Q: What does PBEsol give for Sr4ZnAl (space group P4/mmm)?
A: The product of resistivity and electron mean free path along the c direction is 33.84 10⁻¹⁶ Ω m², the νH is 0.209, the longitudinal sound velocity vl (polycrystalline) is 3.426 km s⁻¹, the transverse acoustic velocity vT in polycrystalline form is 2.077 km s⁻¹ and the elastic Debye temperature θD is 207.2 K.

Q: What does r2SCAN give for Zr2SeS (space group Imma)?
A: The V/N is 19.4 Å³ per atom.

Task: estimate the PBEsol result for Ir6Zn3Al2Ga (space group Immm).
Answer: enthalpy of formation -0.50 eV/atom

In the lab, unstrained BaSi2 (Pnma) shows a volume of 29.03 Å³/atom (diffraction).
Task: estimate the r2SCAN result for orthorhombic BaSi2 (space group Pnma) (+0.8% biaxial strain in the (010) plane).
Answer: V/N 29.8 Å³ per atom

Q: What does HSE06 give for Sc2MoAl2Ga (space group C2/m)?
A: The longitudinal sound velocity vl (polycrystalline) is 6.703 km s⁻¹, the transverse acoustic velocity vT in polycrystalline form is 3.946 km s⁻¹ and the elastic Debye temperature θD is 498.5 K.

Q: What does HSE06 give for LiSnF3 (space group R3m)?
A: The calculated bandgap is 4.84 eV.

Task: estimate the AM05 result for La2AgSn (space group Fm-3m).
Answer: density of states N(E) averaged over approximately EF ± 0.2 eV 0.993 states/eV per atom and avg. Fermi velocity vF 2.213 10⁵ m/s

Q: What does r2SCAN give for YCoAl2 (space group Cmcm) (under uniaxial strain of +1.5% in the [100] direction)?
A: The min. optical phonon freq. at Γ (imag. as negative) is 112.8 1/cm.

Q: What does r2SCAN give for magnesium orthovanadate (space group Cmce) (biaxial ε∥ = +1.5%, (100) plane) (remark: without LO-TO splitting)?
A: The highest phonon wavenumber at q = 0 (without LO–TO splitting) is 920 1/cm.

Task: estimate the PET-OMat-S (machine-learned potential) result for monoclinic Ga2S3 (space group Cc) (-1.5% uniaxial strain along [010], other dimensions held).
Answer: min. optical phonon freq. at Γ (imag. as negative) 52.67 1/cm

Q: What does r2SCAN+D3(BJ) give for HfSn2S6 (space group R-3) (under 0.5 GPa) (remark: without LO-TO splitting)?
A: The highest phonon wavenumber at q = 0 (without LO–TO splitting) is 333 1/cm.

Q: What does HSE06 give for MgScGa2 (space group P4/mmm)?
A: The min. optical phonon freq. at Γ (imag. as negative) is 114.7 1/cm.